DFT results

## orthorhombic Ba5(BO3)3(CN) (#20)
r²SCAN results
remark: without LO-TO splitting
highest zone-center phonon: 2120 cm⁻¹

## orthorhombic CoAl3 (#62)
r²SCAN results
remark: without LO-TO splitting
highest zone-center phonon: 438 cm⁻¹

## monoclinic K2Ag4S3 (#12)
r²SCAN results
remark: without LO-TO splitting
highest zone-center phonon: 260 cm⁻¹

## hexagonal Rb3Se2S (#189)
r2SCAN+rVV10 results
remark: without LO-TO splitting
highest zone-center phonon: 474 cm⁻¹

## hexagonal CsTlY2S4 (#187)
r2SCAN+rVV10 results
remark: without LO-TO splitting
highest zone-center phonon: 314 cm⁻¹

## monoclinic Hf2(AsO4)2(SO4) (#9)
r²SCAN results
remark: has imaginary modes; without LO-TO splitting
highest zone-center phonon: 1204 cm⁻¹

## rock-salt CaS
r²SCAN results
remark: without LO-TO splitting
highest zone-center phonon: 228 cm⁻¹
lab value: highest zone-centre phonon 232 cm⁻¹ (infrared spectroscopy)

## monoclinic MgSn(AsO4)2 (#12)
r²SCAN results
remark: without LO-TO splitting
highest zone-center phonon: 965 cm⁻¹

## tetragonal SrHfN2 (#129)
r²SCAN results
remark: without LO-TO splitting
highest zone-center phonon: 744 cm⁻¹

## CuAuIn2Se4 (I-42m)
r2SCAN+rVV10 results
remark: has imaginary modes; without LO-TO splitting
highest zone-center phonon: 216 cm⁻¹

## orthorhombic BaNdFe2O5 (#51)
r2SCAN+U results
remark: without LO-TO splitting
highest zone-center phonon: 657 cm⁻¹

## SrTiGe2O7 (C2)
r²SCAN results
remark: without LO-TO splitting
highest zone-center phonon: 873 cm⁻¹

## triclinic K2Co(SeO4)2·2H2O (#2)
r2SCAN+U results
remark: without LO-TO splitting
highest zone-center phonon: 3566 cm⁻¹

## AgFeV2O7 (P-1)
r2SCAN+U results
remark: without LO-TO splitting
highest zone-center phonon: 970 cm⁻¹

## rhombohedral CsRb2LaCl6 (#146)
r2SCAN+rVV10 results
remark: has imaginary modes; without LO-TO splitting
highest zone-center phonon: 246 cm⁻¹

## monoclinic Mn5O8 (#12)
r2SCAN+U results
remark: without LO-TO splitting
highest zone-center phonon: 694 cm⁻¹

## tetragonal Zn5In2S8 (#119)
r²SCAN results
remark: without LO-TO splitting
highest zone-center phonon: 345 cm⁻¹

## monoclinic SbP2O6F (#15)
r2SCAN+rVV10 results
remark: has imaginary modes; without LO-TO splitting
highest zone-center phonon: 1303 cm⁻¹

## triclinic Ba3Sb2O6 (#2)
r²SCAN results
remark: without LO-TO splitting
highest zone-center phonon: 697 cm⁻¹

## rhombohedral ScIn2CrS6 (#146)
r²SCAN results
remark: without LO-TO splitting
highest zone-center phonon: 346 cm⁻¹

## hexagonal Gd3CuSnS7 (#173)
r²SCAN results
remark: without LO-TO splitting
highest zone-center phonon: 384 cm⁻¹

## Ca4Al3CrSiBO14 (P1)
r2SCAN+U results
remark: without LO-TO splitting
highest zone-center phonon: 1049 cm⁻¹

## orthorhombic Ba3Sn2O7 (#65)
r2SCAN+rVV10 results
remark: has imaginary modes; without LO-TO splitting
highest zone-center phonon: 705 cm⁻¹

## monoclinic Tb4N2Se3 (#12)
r²SCAN results
remark: without LO-TO splitting
highest zone-center phonon: 652 cm⁻¹